DFT results

| crystal | symmetry | case | functional | remark | result | experimental value |
|---|---|---|---|---|---|---|
| 2H-tungsten disulfide | P63/mmc, No. 194 | ε_biaxial = +2%, strain plane (0001) | HSE06 | - | computed max. energy gap near EF 1.420 eV; computed gap between the highest occupied and lowest unoccupied levels 1.420 eV | unstrained WS2 (P63/mmc): band gap = 1.38 eV |
| cubic strontium fluoride | - | - | PBEsol | - | computed max. energy gap near EF 6.870 eV; computed gap between the highest occupied and lowest unoccupied levels 6.870 eV | - |
| Al4GeO8 | C2/m, No. 12 | neutral O-site vacancy (VO) (next to 2 Al and 1 Ge), 26-site supercell | r2SCAN+D3(BJ) | - | computed max. energy gap near EF 3.053 eV; computed gap between the highest occupied and lowest unoccupied levels 3.053 eV | - |
| ordered Hf0.5Zr0.5O2 | I41/a, No. 88 | substitutional Cu impurity at the Zr site (CuZr), 1-in-4 replacement | PBEsol | - | computed max. energy gap near EF 3.226 eV; computed gap between the highest occupied and lowest unoccupied levels 0.098 eV | - |
| ordered WS1.25Se0.75 | Pm, No. 6 | - | PBEsol | - | computed max. energy gap near EF 0.770 eV; computed gap between the highest occupied and lowest unoccupied levels 0.770 eV | - |
| KBe2BO3F2 | R32, No. 155 | neutral B-site vacancy (VB), 36-site supercell | PBEsol | - | computed max. energy gap near EF 4.643 eV; computed gap between the highest occupied and lowest unoccupied levels 0.132 eV | undoped KBe2BO3F2 (R32): optical gap = 9.7 eV (7 K, lowest) |
| WMoSe2Te2 | P3m1, No. 156 | substitutional I impurity at the Te site (ITe) (next to 3 W), 1-in-8 replacement | LDA | - | computed max. energy gap near EF 0.327 eV; computed gap between the highest occupied and lowest unoccupied levels 0.000 eV | - |
| ordered CdS0.8Se0.2 | R3m, No. 160 | neutral O at an interstitial site (O_i), 30-site supercell | PBE+D3 | - | computed max. energy gap near EF 0.529 eV; computed gap between the highest occupied and lowest unoccupied levels 0.529 eV | - |
| SiO2 | P213 | - | HSE06 | - | computed max. energy gap near EF 7.599 eV; computed gap between the highest occupied and lowest unoccupied levels 7.599 eV | SiO2 (phase not stated): band gap = 9.0 eV (indirect) |
| rock salt rubidium hydride | Fm-3m, No. 225 | neutral Cu at an interstitial site (Cu_i), 32-site supercell | PW91 | - | computed max. energy gap near EF 1.756 eV; computed gap between the highest occupied and lowest unoccupied levels 0.000 eV | undoped RbH (Fm-3m): band gap = 4.91 eV (powder, optical transmission) |
| ordered Sc0.5Al0.5N | P3m1, No. 156 | neutral N-site vacancy (VN) (next to 3 Al and 1 Sc), 36-site supercell | BLYP | - | computed max. energy gap near EF 1.519 eV; computed gap between the highest occupied and lowest unoccupied levels 0.000 eV | - |
| Ruddlesden-Popper Sr2MnO4 | - | - | HSE03 | - | computed max. energy gap near EF 1.920 eV; computed gap between the highest occupied and lowest unoccupied levels 1.920 eV; maximum site-projected spin moment 2.894 μB | ordered moment = 2.42 μB (K2NiF4 type, for Mn, along c, neutron diffraction) |
| GeSi5N8 | I-4 | Ga substituting for Si (site 2 of 2), 1 in 10 | PBE | - | computed max. energy gap near EF 3.448 eV; computed gap between the highest occupied and lowest unoccupied levels 0.000 eV | - |
| SnGe2Si3N8 | C2, No. 5 | - | HSE06@PBE | - | computed max. energy gap near EF 3.770 eV; computed gap between the highest occupied and lowest unoccupied levels 3.770 eV | - |
| ordered SnS1.25Se0.75 | R3m, No. 160 | neutral Se antisite on the S site (SeS) (site 1 of 3), 24-site supercell | LDA | - | computed max. energy gap near EF 0.477 eV; computed gap between the highest occupied and lowest unoccupied levels 0.477 eV | undoped SnS1.25Se0.75 (alloy, P-3m1): optical gap = 1.71 eV (300 K, piezoreflectance) |
| WMoSe3Te | P3m1, No. 156 | - | PBE0@PBE | - | computed max. energy gap near EF 1.750 eV; computed gap between the highest occupied and lowest unoccupied levels 1.750 eV | - |
| ordered ZnSe0.5Te0.5 | Pm, No. 6 | substitutional Sb impurity at the Te site (SbTe) (site 1 of 3), 1-in-6 replacement | revPBE | - | computed max. energy gap near EF 0.736 eV; computed gap between the highest occupied and lowest unoccupied levels 0.000 eV | undoped ZnSe0.5Te0.5 (alloy, F-43m): band gap = 2.3 eV |
| scandium aluminate | R32, No. 155 | - | PBE | - | computed max. energy gap near EF 4.335 eV; computed gap between the highest occupied and lowest unoccupied levels 4.335 eV | - |
| magnesium metagermanate ilmenite | - | neutral Mg-site vacancy (VMg), 40-site supercell | LAK | - | computed max. energy gap near EF 4.592 eV; computed gap between the highest occupied and lowest unoccupied levels 0.036 eV | undoped MgGeO3 (Pbca): optical gap = 5.68 eV (polycrystal, 295 K, diffuse reflectance) |
| ordered Sr0.2Ca0.8S | R-3m, No. 166 | substitutional As impurity at the S site (AsS) (site 2 of 3), 1-in-15 replacement | r2SCAN | - | computed max. energy gap near EF 1.618 eV; computed gap between the highest occupied and lowest unoccupied levels 0.287 eV | - |
| greenockite (cadmium sulfide) | - | substitutional Se impurity at the S site (SeS), 1-in-18 replacement | LDA | - | computed max. energy gap near EF 0.879 eV; computed gap between the highest occupied and lowest unoccupied levels 0.879 eV | undoped CdS (P63mc): band gap = 2.58 eV (at 1.3 K) |
| Ga4Al3As7 | Cm | P substituting for As (site 3 of 7), 1 in 21 | PBE0@PBE | - | computed max. energy gap near EF 2.344 eV; computed gap between the highest occupied and lowest unoccupied levels 2.344 eV | - |
| ordered GaSe0.5S0.5 | P3m1, No. 156 | neutral Se-site vacancy (VSe) (site 1 of 2), 32-site supercell | r2SCAN+D3(BJ) | - | computed max. energy gap near EF 0.526 eV; computed gap between the highest occupied and lowest unoccupied levels 0.526 eV | - |
| WSSe | P-6m2, No. 187 | neutral S-site vacancy (VS) (site 1 of 2), 48-site supercell | PBE0@PBE | - | computed max. energy gap near EF 1.488 eV; computed gap between the highest occupied and lowest unoccupied levels 1.488 eV | WSSe (P3m1): optical gap = 1.89 eV (film, 1 layer, 4 K, reflectance contrast and photoluminescence) |
| half-Heusler ScPtSb | F-43m | Hf substituting for Sc, 1 in 16 | PBE | - | computed max. energy gap near EF 0.683 eV; computed gap between the highest occupied and lowest unoccupied levels 0.000 eV | - |
| As2Sb2Se3Te3 | Cm, No. 8 | neutral As antisite on the Sb site (AsSb) (site 1 of 2), 30-site supercell | PBE0@PBE | - | computed max. energy gap near EF 0.890 eV; computed gap between the highest occupied and lowest unoccupied levels 0.890 eV | - |
| SiGe5N8 | Pm | B substituting for Ge (site 3 of 5), 1 in 10 | r2SCAN | - | computed max. energy gap near EF 3.167 eV; computed gap between the highest occupied and lowest unoccupied levels 0.000 eV | - |
| rubidium fluorosulfite | P21/m, No. 11 | substitutional H impurity at the O site (HO), dopant: H, 25% | optB88-vdW | doubtful | computed max. energy gap near EF 1.582 eV | - |
| GaAl3N4 | Cm | neutral N vacancy (site 1 of 4), under -2.25% of biaxial strain in the (001) plane ({10-11} on the underlying hexagonal axes), 32-atom cell | PBEsol | - | computed max. energy gap near EF 2.377 eV; computed gap between the highest occupied and lowest unoccupied levels 0.000 eV | Al0.75Ga0.25N (alloy, wurtzite, P63mc): band gap = 5.25 eV (film, 300 K, deep-UV photoluminescence) |
| BiSb3S2Te4 | P1, No. 1 | neutral Te antisite on the Sb site (TeSb) (site 2 of 3), 30-site supercell | vdW-DF-cx | - | computed max. energy gap near EF 0.229 eV; computed gap between the highest occupied and lowest unoccupied levels 0.000 eV | - |
| ordered Mg0.5Zn0.5O | P-4m2, No. 115 | ε_biaxial = +2%, strain plane (001) | vdW-DF-C09 | - | computed max. energy gap near EF 1.916 eV; computed gap between the highest occupied and lowest unoccupied levels 1.916 eV | Mg0.5Zn0.5O (alloy): band gap = 4.5 eV (film, metastable solid solution) |
| CaHgOS | P63mc, No. 186 | substitutional Sc impurity at the Ca site (ScCa), (0001) biaxial strain ε∥ = +1.6% (ordered-cell indexing), 1 of 8 sublattice sites | WC | - | computed max. energy gap near EF 0.782 eV; computed gap between the highest occupied and lowest unoccupied levels 0.000 eV | - |